compound	space group	case	method	volume [Å³/atom]	experiment
monoclinic BaSrGe4As4	P2/m, monoclinic	-	rVV10	26.4	-
tetragonal CGe2Si5	I-42m, tetragonal	-	r2SCAN50	17.2	-
YZr3	P-6m2	-	r²SCAN	25.4	-
tetragonal Cu6TaVTe8	P-4m2, tetragonal	-	PET-OMat-S (machine-learned potential)	26.5	-
orthorhombic AuF2	Cmce, orthorhombic	-	vdW-DF2	16.0	-
CaLaRu4P4	Cmmm	-	HSE12s	16.7	-
trigonal Ac2O3	P-3m1, trigonal	-	PET-OMat-S+D3(BJ) (machine-learned potential)	17.3	volume = 18.16 Å³/atom (diffraction)
monoclinic In3Al2Sb5	Cm, monoclinic	-	PET-MAD-S 1.6+D3(BJ) (machine-learned potential)	32.1	-
orthorhombic Nb2Co3NiSi4	C222, orthorhombic	-	SevenNet-0 (machine-learned potential)	13.0	-
HfPd6Zn	P4/mmm	+1.5% biaxial strain in the (001) plane	r²SCAN	15.3	-
cubic Mg2CdNd	Fm-3m, cubic	-	MACE-MPA-0 (machine-learned potential)	23.9	-
monoclinic CdZn2HgSeTe3	Cm, monoclinic	-	LDA	28.9	-
trigonal ZrP2O6F2	P-3m1, trigonal	(0001) biaxial strain, ε = +3%	SevenNet-0+D3(BJ) (machine-learned potential)	13.6	-
monoclinic In2BNP2	Cm, monoclinic	-	MACE-MPA-0 (machine-learned potential)	17.3	-
rhombohedral BaAsH	R3m, rhombohedral	-	PET-MAD-S 1.6 (machine-learned potential)	26.0	-
tetragonal Zr3Te2	I4/mmm, tetragonal	-	r2SCAN+D3(BJ)-ATM	25.7	-
CsKGe2F6	Pm	-	PBEsol	20.2	-
trigonal ZrSi5C4Ge2	P3m1, trigonal	-	PET-MAD-S 1.6 (machine-learned potential)	14.2	-
cubic Mg3AsCl3	Pm-3m, cubic	-	LDA	20.1	-
AlCo2Ni	P4/mmm	-	r2SCAN+rVV10	11.2	-
monoclinic Be2Si2P3Bi	C2, monoclinic	-	N12	18.1	-
tetragonal RbIn4	I4/mmm, tetragonal	-	HSE06	31.3	-
tetragonal Sc2AuIn	P4/mmm, tetragonal	P = 2 GPa	BLYP	21.6	-
monoclinic CdZnHg4Se4Te2	Cm, monoclinic	P = 4 GPa	PBEsol	27.4	-
tetragonal Mo2Ru3	I4/mmm, tetragonal	-	PBEsol	14.5	-
CaAu2Ga3	P6/mmm	-	r²SCAN	19.1	-
cubic RbTaO3	Pm-3m, cubic	-	HSE06	13.1	RbTaO3 (C2/m): volume = 16.53 Å³/atom (diffraction)
hexagonal LaIrGe	P-6m2, hexagonal	-	HSE06	22.4	-
cubic Ir2AlSi	Fm-3m, cubic	-	HSE06	13.2	-
tetragonal HfRuCuSi2	I-4m2, tetragonal	(001) biaxial strain, ε = +2.25%	HSE06	14.8	-
Mg2BiPO6	Cmcm	-	r²SCAN	12.3	Mg2BiPO6 (Pnma): volume = 12.25 Å³/atom (diffraction)
BaSrF2	R-3m	-1.5% biaxial strain in the (0001) plane	r2SCAN-L	27.6	-